DFT results

We ran PBE on Li<sub>4</sub>ScSi<sub>4</sub>Y (P4/mmm) and found that its V/N is 17.2 A^3/atom.

We ran r2SCAN on CaMnP2 (Amm2) and found that its max. atomic moment is 3.58 μB, its μ_0M_s is 0.00 T and its energy of the lowest non-ferromagnetic order relative to the ferromagnetic state is -498 meV per magnetic atom.

We ran AFQMC on cohesion (with the RPA's size correction) on BBeLiO<sub>3</sub> (P2<sub>1</sub>) and found that its AFQMC cohesive energy is 6.01 eV/atom and its correlation fraction of the cohesive energy (E<sub>coh</sub>^corr/E<sub>coh</sub>) is 27 %.

We ran r2SCAN+rVV10 on cesium hexabromotungstate(V) (R-3) and found that its net magnetization is 0.00 μB per atom.

When Ca4PbO5 (P21/m) is calculated with r2SCAN+rVV10, the calculated density is 5.08 g/cm3, the formation energy with respect to competing phases is 39 meV per atom and the E<sub>coh</sub> per atom is 5.46 eV/atom.

We ran r2SCAN+U on CeO<sub>4</sub>U (R-3m) and found that its formation energy per atom is -3.76 eV/atom.

As measured, PbCO3 (cerussite, Pnma) has a formation enthalpy of -700 kJ/mol, or -1.451 eV/atom (298 K). When lead(II) carbonate (P2<sub>1</sub>3) is calculated with r2SCAN, the formation energy per atom is -1.44 eV/atom.

When B<sub>6</sub>Ni<sub>2</sub>O<sub>11</sub> (P3<sub>1</sub>21) is calculated with r2SCAN+U (remark: the magnetic order is undecided), the net magnetization is 0.21 μB per atom.

We ran r2SCAN on Ba<sub>3</sub>S<sub>5</sub>Zn<sub>2</sub> (P2<sub>1</sub>/m) and found that its net magnetization is 0.00 μB per atom.

We ran G0W0 from r2SCAN (with r2SCAN's spin-orbit coupling added) on potassium tetrafluoroargentate (I4/mcm) and found that its calculated minimum direct band gap (G0W0+SOC) is 6.02 eV and its calculated G0W0+SOC direct–fundamental gap difference is 0.10 eV.

When Rb3Mo2I3Br6 (Cm) is calculated with r2SCAN+rVV10, the max. atomic moment is 2.05 μB and the μ_0M_s is 0.00 T.

We ran r2SCAN on BaSrMo2O6 (P4/mmm) (no spin) and found that its calculated density is 6.63 g/cm3, its E<sub>coh</sub> per atom is 5.83 eV/atom and its total DOS at the Fermi energy is 0.372 per eV per atom.

When Mn<sub>2</sub>PoTe (P-6m2) is calculated with a study of an altermagnet's splitting in HSE06 (with r2SCAN+rVV10's k-mesh correction) (remark: from a coarse k-mesh), the mean altermagnetic spin-splitting energy calculated with the HSE06 hybrid functional is 0.250 eV.

When Al<sub>2</sub>PbTe<sub>4</sub> (Cccm) is calculated with r2SCAN+rVV10, the net magnetization is 0.00 μB per atom.

We ran r2SCAN+rVV10 on PbS<sub>2</sub>Sn (Cm) and found that its formation energy per atom is -0.59 eV/atom.

We ran r2SCAN on InNa<sub>5</sub>S<sub>4</sub> (Pmmn) and found that its net magnetization is 0.00 μB per atom.

We ran r2SCAN on Bi<sub>2</sub>Li<sub>3</sub>Nd (P-3m1) and found that its formation energy per atom is -0.85 eV/atom.

When FeI<sub>6</sub>Ru (P-31m) is calculated with r2SCAN+U, the formation energy per atom is -0.19 eV/atom.

When CrH<sub>4</sub>Li<sub>3</sub>O (Cm) is calculated with r2SCAN, the max. atomic moment is 2.07 μB, the μ_0M_s is 0.00 T and the energy of the lowest non-ferromagnetic order relative to the ferromagnetic state is -103.1 meV per magnetic atom.

We ran HSE06+D3 on Pd3TeO6 (R-3m) and found that its calculated E<sub>g</sub> is 2.19 eV.

We ran r2SCAN+rVV10 on GdCBr (C2/m) and found that its max. atomic moment is 6.90 μB, its μ_0M_s is 0.00 T, its abs((N_↑ − N_↓)/(N_↑ + N_↓)) at E<sub>F</sub> is 0.0 % and its energy of the lowest non-ferromagnetic order relative to the ferromagnetic state is -12 meV per magnetic atom.

When Be<sub>2</sub>InRh<sub>6</sub>Sm (Fm-3m) is calculated with r2SCAN, the V/N is 14.9 A^3/atom.

We ran r2SCAN on Cs4Cu2Fe4O9 (C2) and found that its max. atomic moment is 3.48 μB, its μ_0M_s is 0.00 T and its energy of the lowest non-ferromagnetic order relative to the ferromagnetic state is -442 meV per magnetic atom.

We ran r2SCAN on Sr8Fe2Sb2O7 (R-3m) and found that its calculated density is 5.42 g/cm3, its formation energy with respect to competing phases is 120 meV per atom, its E<sub>coh</sub> per atom is 4.76 eV/atom and its total DOS at the Fermi energy is 0.16 per eV per atom.

We ran r2SCAN on Sb<sub>2</sub>TeTi<sub>3</sub> (P6<sub>3</sub>/mmc) and found that its calculated density is 6.37 g/cm3, its formation energy with respect to competing phases is 33 meV per atom, its E<sub>coh</sub> per atom is 4.19 eV/atom and its total DOS at the Fermi energy is 0.67 per eV per atom.

When Br<sub>7</sub>KMo<sub>2</sub> (Pmmn) is calculated with r2SCAN+rVV10, the net magnetization is 0.00 μB per atom.

When As<sub>3</sub>O<sub>2</sub>PS<sub>4</sub> (P2<sub>1</sub>/m) is calculated with r2SCAN+D4, the calculated density is 3.05 g/cm3 and the formation energy with respect to competing phases is 68 meV per atom.

In the lab, CuNaSe (P4/nmm) shows a volume of 19.11 Å³/atom (diffraction). When CuNaSe (P6<sub>3</sub>mc) is calculated with r2SCAN, the V/N is 22.6 A^3/atom.

We ran HSE06 on Br<sub>6</sub>CdSr<sub>2</sub> (R-3m) and found that its calculated direct band gap is 3.81 eV.

We ran r2SCAN with independent particles and G0W0's gap, at 589 nm on Ca<sub>2</sub>GeN<sub>4</sub>Si (I-4) (gap: G0W0, wavelength: 589, thickness: 500) and found that its sub-direct-gap refractive index n(589 nm) is 2.17 and its birefringence at 589 nm (if below the direct band gap) is 0.052.

We ran r2SCAN on AgO<sub>2</sub>Y (R-3m) and found that its net magnetization is 0.00 μB per atom.

When Au<sub>2</sub>HgO<sub>2</sub> (P4<sub>1</sub>2<sub>1</sub>2) is calculated with HSE06, the calculated direct band gap is 0.50 eV.